* ZnPt4Fe(110) surface (#123), slab thickness = 7.7 Å: HSE03 net spin moment 0.71 μ_B/atom
* In6Ga12As3Bi2Sb13 (P3), far pair: TPSS calculated energy gap between occupied and unoccupied states 0.000 eV
* Al2Ta5TiC4 (#164), Sc substitutional on Ta (site 2 of 3), 1-in-20 replacement: DFT-PBEsol N(E) within ~0.4 eV of EF 0.289 states/eV per atom
* Ir2TaZr (#123), neutral Ir-site vacancy, 32-atom supercell, elemental reference states: DFT-r2SCAN defect formation energy 2.63 eV
* barium aluminum tantalate (Ba2AlTaO6) (#225), Nb substitutional on Ta, 1-in-4 replacement: DFT-HSE06 calculated max. energy gap near EF 4.755 eV, calculated energy gap between occupied and unoccupied states 4.755 eV
* Sc2MgN (#194): PET-OMAD-S (machine-learned potential) V/N 17.3 Å^3/atom
* PdPt2La3Mg3(10-10) surface (#189), slab thickness = 6.6 Å: HSEsol (remark: doubtful: it includes the strain energy of another functional's geometry) surface formation energy 1.12 J/m2
* δ-gallium(II) selenide (#186), Cd substitutional on Ga (site 2 of 4), 12.5% Cd doping: DFT (LDA) (remark: doubtful) M_tot per cell 0.003 μB, largest single-site spin moment (m_max) 0.002 μB
* H2InAsO5 (#2), Cd substitutional on In, 1-in-4 replacement: DFT (LDA) (remark: doubtful: it includes the strain energy of another functional's geometry) energy of substitution 3.38 eV
* Mn2GeSe4(101) surface (#121), slab thickness = 15.2 Å: DFT-r2SCAN (remark: not the ground state) E_vac − E_VBM 5.77 eV
* SnAg2RaS4(010) surface (#23), slab thickness = 3.6 Å: SCAN+rVV10 electron affinity (EA) 3.67 eV
* ZnNa2PH(100) surface (#11), slab thickness = 12.0 Å: r2SCAN+rVV10 surface formation energy 0.39 J/m2
* BiSeBr (P63mc), sheet, 1 layer: HSE06+D3 calculated minimum direct band gap 2.620 eV; vs expt.: BiSeBr (Pnma): smallest direct gap 1.54 eV (film, room-temperature photoluminescence peak)
* Ca2Pd3AuGa4 (C222), Al substituting for Ga (site 2 of 3), 1 in 12: DFT-PBEsol length of lattice vector a 6.026 Å, b-axis lattice constant 6.318 Å, cell length c 9.930 Å, mean dopant–neighbour distance over the 4 closest atoms 2.504 Å, ΔV_atom/V_atom 0.223 %
* InCrHf2(110) surface (#123), slab thickness = 6.9 Å: DFT-r2SCAN (remark: doubtful) vacuum work function 4.45 eV
* Ti12CO3N2 (Cmm2): MACE-MPA-0 (machine-learned potential) (remark: doubtful: the cell and its end members may not have kept one structure) alloy formation enthalpy from the P42/mnm parent compounds Ti6C2N and Ti6O2N -4.428 meV atom⁻¹
* ScGa2AlN4 (Pm), Hf substituting for Sc, 1 in 4: DFT-PBEsol (remark: doubtful) M_tot per cell 0.512 μB, largest single-site spin moment (m_max) 0.068 μB
* GaIn2Sc2N5 (#71), neutral F interstitial, calculated in a cell of 30 atoms: DFT-PBEsol calculated max. energy gap near EF 0.251 eV, calculated energy gap between occupied and unoccupied states 0.000 eV
* Zn3V2O8 (Cmce), Re substituting for V, 1 in 4: DD-PBE0 calculated energy gap between occupied and unoccupied states 2.380 eV, M_tot per cell 2 μB, largest single-site spin moment (m_max) 1.477 μB
* LaCuS2 (P3m1), (11-20) surface, 10.1 Å film: TASK calculated VBM–CBM gap 2.12 eV
* L21 AlNi2Ta(110) surface, slab thickness = 10.5 Å: MGGAC vacuum work function 4.59 eV
* ScRhCu2 (P4/mmm), Mn substituting for Rh, 1 in 8: DFT-r2SCAN energy of substitution 2.07 eV
* Pb2BaF5I (#129): DFT-PBEsol length of lattice vector a 5.991 Å, cell length c 9.890 Å, ρ_calc 7.239 g cm⁻³, average nearest-neighbour interatomic distance 2.528 Å, shortest interatomic contact 2.290 Å
* Cd2RaP2(11-20) surface (#164), slab thickness = 8.8 Å: DFT-HSE06 calculated minimum direct band gap 1.195 eV